Formula	Symmetry	System	Method	Remark	Result	experiment
hafnium titanium sulfide (Hf3TiS8)	-	sheet, under an in-plane biaxial strain of +1%	MACE-MPA-0+D3(BJ) (machine-learned potential)	without LO-TO splitting	highest phonon wavenumber at q = 0 (without LO–TO splitting) 345 1/cm	-
alpha-quartz-type beryllium fluoride	-	under biaxial strain of +1.5% in the (0001) plane	r2SCAN meta-GGA	-	computed band gap 9.2 eV	-
tetragonal zinc lead oxide (ZnPb3O4)	P4mm	+1% strain applied along the [100] axis	PBE+D3(BJ)	-	average electron effective mass 0.44 m_0	-
trigonal CoNiCu intermetallic	P3m1	-	DFT-LDA	-	total magnetic moment per atom 0.7 μ_B/atom	-
orthorhombic molybdenum rhenium sulfide (Mo3ReS8)	Imm2	+2.4% strain applied along the [100] axis	GFN1-xTB (tight binding)	doubtful: it relaxed to a cell whose proportions differ from the given one's by over 8%	cell volume per atom 18 A^3/atom	-
tetragonal Ga6P5As	P-4m2	+1% strain applied along the [100] axis	PET-MAD-S 1.6 (machine-learned potential)	-	cell volume per atom 21 A^3/atom	-
cubic yttrium oxide	Ia-3	-	r2SCAN meta-GGA	doubtful: it includes the strain energy of another functional's geometry	formation energy per atom -3.9 eV atom⁻¹	formation enthalpy = -455.4 kcal/mol (cubic, 298 K)
tin monoxide (SnO)	-	sheet, +0.8% in-plane uniaxial strain perpendicular to the shortest lattice vector	DFT (PBEsol)	-	E_vac − E_VBM 5.5 eV	-
tetragonal hafnium zirconium chromium nitride (HfZrCrN3)	I4mm	-	DFT (PBE)	-	formation energy per atom -1.3 eV atom⁻¹	-
NaLiNb2O6	R3	at 4 GPa	GLLB-SC	-	computed band gap 5.6 eV	-
PbSi5C6	Cm	-	DFT (PBE)	doubtful: it includes the strain energy of another functional's geometry	formation energy per atom 0.2 eV atom⁻¹	-
rhombohedral Pd4Se3S5	R3	-	PET-OMat-S (machine-learned potential)	-	cell volume per atom 19 A^3/atom	-
tetragonal scandium gallium nitride (Sc2GaN3)	I4/mmm	-	DFT-LDA	-	formation energy per atom -1.6 eV atom⁻¹	-
Sn	Pm-3m	-	DFT (PBE)	-	cell volume per atom 30 A^3/atom	Sn (I41/amd): volume = 27.06 Å³/atom (298 K, diffraction)
Fe2CoPt	Cmmm	-	MACE-MPA-0 (machine-learned potential)	-	frequency of the lowest Γ-point optical mode (negative values denote imaginary frequencies) 88.27 1/cm	-
monoclinic indium gallium aluminum phosphide (In2GaAlP4)	Cm	-	PET-MAD-S 1.6 (machine-learned potential)	-	formation energy per atom -0.5 eV atom⁻¹	-
cubic zirconia	-	-	PW91	-	computed band gap 3.3 eV	band gap = 5.7 eV (cubic)
tetragonal tantalum vanadium sulfide (TaVS5)	I4mm	8 GPa	DFT (PBEsol)	-	density of electronic states g(E) within roughly 0.2 eV on either side of the Fermi level 0.450 states/eV per atom	-
orthorhombic SrBiO2I	Cmcm	-1.5% strain applied along the [100] axis	DFT (PBEsol)	-	computed direct band gap 3.265 eV	-
rhombohedral magnesium zinc selenide (MgZnSe2)	R3m	+1.5% strain applied along the [11-20] axis	DFT-LDA	doubtful: it includes the strain energy of another functional's geometry	E_strained − E_unstrained 2.583 meV/atom	-
monoclinic In4Al2P3Sb3	Cm	-	PET-OMat-S (machine-learned potential)	-	formation energy per atom -0.2 eV atom⁻¹	-
trigonal titanium molybdenum nitride (TiMoN)	P3m1	-	RPBE	-	cell volume per atom 13 A^3/atom	-
monoclinic potassium bismuth zirconium oxide (KBiZr2O6)	C2/m	-	DFT (PBE)	-	orientationally averaged effective hole mass (harmonic average) 0.718 m_0	-
orthorhombic WMoP2I2	Pmc21	+2% strain applied along the [001] axis	r2SCAN+D3(BJ)	-	density of electronic states g(E) within roughly 0.4 eV on either side of the Fermi level 0.554 states/eV per atom; E_strained − E_unstrained 3.402 meV/atom; uniaxial stress (+ tensile, − compressive) 2.629 GPa	-